{"formula": "TaWRu4Pt2", "sg": "I4/mmm", "xc": "optPBE-vdW", "volume per atom [Å³ per atom]": 15.0}
{"formula": "Li6S2Se", "sg": "I4/mmm", "xc": "HSE", "formation enthalpy [eV/atom]": -1.43}
{"formula": "SrCaF2", "sg": "R-3m", "xc": "DFT-LDA", "remark": "without LO-TO splitting", "maximum zone-center phonon frequency (no LO-TO splitting) [cm-1]": 336}
{"formula": "In2Ga3P3Te2Se", "sg": "Pmm2", "xc": "HISS", "calculated band gap [eV]": 1.40}
{"formula": "Rb2LiIrI5Br", "sg": "Cm", "xc": "GGA-PBEsol", "remark": "doubtful", "hole effective mass m_h* harmonically averaged over directions [mₑ]": 1.774}
{"formula": "full-Heusler MnRh2Sn", "xc": "HSE", "volume per atom [Å³ per atom]": 15.3, "experimental value": "volume = 15.27 Å³/atom (diffraction)"}
{"formula": "BeCdO2", "sg": "P-4m2", "xc": "M06-SX", "calculated band gap [eV]": 2.75}
{"formula": "IrCo4", "sg": "R-3m", "xc": "PBEsol+SOC", "DOS within ~0.2 eV of E_F [states/eV per atom]": 1.329, "max. atomic spin moment m_s [μ_B]": 1.724, "maximum absolute local orbital moment [μ_B]": 0.088}
{"formula": "ordered W0.5Mo0.5Si1.25Ge0.75", "sg": "I4mm", "xc": "HSE", "DOS within ~0.4 eV of E_F [states/eV per atom]": 0.078, "mixing energy relative to WMoGe4 and WMoSi4 in the P4/mmm structure [meV per atom]": 20.54}
{"formula": "ordered Cd0.5Mg0.5S0.75Se0.25", "sg": "R3m", "xc": "SCAN+rVV10", "formation enthalpy [eV/atom]": -1.17}
{"formula": "ZnAlGaO4", "sg": "Imma", "xc": "r2SCAN+D4", "volume per atom [Å³ per atom]": 9.8}
{"formula": "TaTiCo4Al4", "sg": "Cmmm", "xc": "rev-vdW-DF2", "DOS within ~0.4 eV of E_F [states/eV per atom]": 0.879, "spin polarisation of the electronic states near the Fermi level [%]": -37.12, "max. atomic spin moment m_s [μ_B]": 1.351}